First-principles data

According to r²SCAN, ErYInCd [F-43m] has a net magnetization of 0.76 μB/atom.
At the PBE+D3(BJ) level, V2WMoS8 [P-6m2] (-2% biaxial strain in the (0001) plane) shows a net magnetization of 0.10 μB/atom.
According to HSE06, Mg$_4$VN$_4$ [P$\bar{4}$3m] ((110) plane strained biaxially by -2.4%) has a net magnetization of 0.11 μB/atom.
According to PBE+U, Rb$_2$Ni$_3$TiF$_{12}$ [R$\bar{3}$m] has a net magnetization of 0.11 μB/atom.
At the LDA level, Fe$_5$Co$_3$Pt$_2$ [P4/mmm] ((001) plane strained biaxially by -3%) shows a net magnetization of 1.82 μB/atom.
At the vdW-DF-cx level, Co$_4$InBi [P$\bar{6}$m2] (pressure: 3 GPa) shows a net magnetization of 0.49 μB/atom.
According to PBEsol, Mn$_3$Sn [P6$_3$/mmc] (biaxially strained by +1% in the (0001) plane, cell otherwise fixed) has a net magnetization of 1.27 μB/atom.
According to PBEsol, Mn$_2$ZnAl [P4/mmm] (uniaxial [001] strain of -1.6%) has a net magnetization of 1.24 μB/atom.
According to PBE, double perovskite Ba$_2$LaIrO$_6$ [R$\bar{3}$] ((0001) plane strained biaxially by -1.2%) has a net magnetization of 0.20 μB/atom.
According to PBE+U, MnGaTaO$_5$ [C2/c] has a net magnetization of 0.00 μB/atom.
At the revPBE level, CoAg$_3$ [Cmmm] shows a net magnetization of 0.42 μB/atom.
According to revPBE, LiVF$_4$ [I4$_1$/a] (alternating spin-up and spin-down (001) planes) has a net magnetization of 0.00 μB/atom.
According to r²SCAN, a 2D slab of VW$_2$S$_3$Se$_3$ has a net magnetization of 0.11 μB/atom.
At the LDA level, CrCuSeTe [P3m1] (+0.8% uniaxial strain along [0001]) shows a net magnetization of 0.76 μB/atom.
According to PBEsol, Fe2CoPt [P2/m] has a net magnetization of 1.87 μB/atom.
According to LDA, VFeCoGe [F$\bar{4}$3m] (uniaxial [111] strain of -0.75%) has a net magnetization of 0.48 μB/atom. When unstrained VFeCoGe (alloy, Im-3m) is measured, the saturation moment per atom is 0.4481 μB (100 K, magnetization isotherm to 3 T).
At the PBE+U level, MnFeNiO$_4$ [Imma] shows a net magnetization of 0.14 μB/atom.
At the PBE+U level, GdMo$_2$Os$_4$Fe$_6$ [Immm] shows a net magnetization of 0.49 μB/atom.
At the PBE+D3(BJ) level, WVS3Se [#156] (uniaxial [11-20] strain of +3%) shows a net magnetization of 0.14 μB/atom.
At the PBEsol level, Cr$_2$Te$_3$ (chromium(III) telluride) [R$\bar{3}$] shows a net magnetization of 0.02 μB/atom. In experiments on CrTe1.5 (alloy, P-31c), the saturation moment per atom is 0.72 μB (5 K, magnetisation isotherm).
At the vdW-DF-C09 level, MoReSe$_4$ [P$\bar{6}$m2] shows a net magnetization of 0.00 μB/atom.
At the PBEsol level, SrNiO$_2$ [Pnma] (at the lattice parameters of SrZnO$_2$) shows a net magnetization of 0.47 μB/atom.
According to rev-vdW-DF2, LiMg6MnO8 [P4/mmm] has a net magnetization of 0.25 μB/atom.
At the PBE+U level, MnVO$_3$ [P2$_1$/c] shows a net magnetization of 0.00 μB/atom.